Computed values

Calculations on K2BiNbO6 (space group R3, #146) with r2SCAN yield an E_form of -1.98 eV atom⁻¹.
With r2SCAN, we obtain for a (10-1)-oriented surface of Cu15Mg8GaSi8Se24S8 (space group P1, #1) an E_surf of 0.47 J m⁻².
Calculations on a (100)-oriented surface of Cu3Ti2Ta2O12 (space group Pn-3, #201) with r2SCAN+U yield an E_surf of 1.08 J m⁻².
Calculations on the (001) surface of Ti7Rh10Ga3 (space group Cm) with RPBE (remark: on the first side of (001), nearest to Ti, at a higher saddle than the lowest, with the bond at 0.91 Å) yield a H2 dissociation TS energy (RPBE) of 0.15 eV.
With r2SCAN, we obtain for CaYNi2Ga2 (space group P4mm, #99) a magnetization M of 0.00 μ_B/atom.
With r2SCAN, we obtain for Th4PdAu (space group I422, #97) a magnetization M of 0.00 μ_B/atom.
With r2SCAN+rVV10, we obtain for D022 NbPd3 a shear modulus of elasticity of 91 GPa and a Young's modulus of 241 GPa.
With r2SCAN, we obtain for c-Si an E_form of 0.00 eV atom⁻¹.
With the study of doping limits (r2SCAN+rVV10, against HSE06's band edges), we obtain for ordered Hf0.5Zr0.5I4 (space group P-1, #2) a p-type dopability limit above the valence band edge of -0.44 eV, an n-type pinning energy below the CBM of -0.65 eV and a max(n-type doping limit below CBM, p-type doping limit above VBM) of -0.44 eV.
Calculations on MnCo6Al5 (space group P-3m1) with r2SCAN yield an E_form of -0.47 eV atom⁻¹.
With r2SCAN, we obtain for the H interstitial in Sm5Pt2Bi (space group I4/mcm, #140) (remark: 4f moments left out) a single-atom hydrogen binding energy in the host of 1.08 eV, a change in cell volume induced by one extra hydrogen atom of 2.4 Å3 and a change in total magnetization of the cell upon insertion of one H atom of 0.00 Bohr magnetons.
Calculations on K2Sn2O3 (space group Pmna, #53) with r2SCAN+rVV10 yield a mean atomic volume of 20.5 Å^3/atom. As measured, K2Sn2O3 (R-3m) has a volume of 21.28 Å³/atom (diffraction).
With DD-RSH-CAM, we obtain for Na8Ti8S31 (space group P1, #1) a computed bandgap difference (lowest direct − fundamental, DD-RSH-CAM) of 0.00 eV.
Calculations on Ca2CoMnSi2O10 (space group P-1, #2) with HSE06 yield a mean atomic volume of 10.8 Å^3/atom.
Calculations on W7ReSi4 (space group P4mm, #99) with r2SCAN yield a magnetization M of 0.00 μ_B/atom.
Calculations on CsMgSiTe3 (space group C2/m) with r2SCAN+rVV10 yield a shear modulus of elasticity of 14 GPa and a Young's modulus of 35 GPa.